Simulation summary

orthorhombic KBiTi₂O₆ (Amm2, no. 38) by LAK → electron effective mass m* 2.69 m0
tetragonal germanium tetrafluoride (GeF₄) (I4/mmm, no. 139), pressure: 2 GPa by PET-MAD-S 1.6+D3(BJ) (machine-learned potential) → average volume per atom 10.8 Å^3/atom; vs measured: GeF4 (I-43m) at ambient pressure: volume = 16.50 Å³/atom (diffraction)
trigonal GaAl₂AsSb₂ (P3m1, no. 156), (0001) biaxial strain, ε = -2.25% by DFT-PBEsol → strain energy E_s 11.17 meV atom⁻¹, average in-plane stress (tensile positive) -3.072 GPa
cubic manganese diselenide (MnSe₂) (Pa3̄, no. 205) by r2SCAN+rVV10 (remark: not the ground state) → net magnetization 0.99 Bohr magnetons per atom; vs measured: MnSe2 (P-3m1): saturation moment per atom = 1.3 μB (monolayer, film, approximate, MBE-grown on GaSe-seeded GaAs)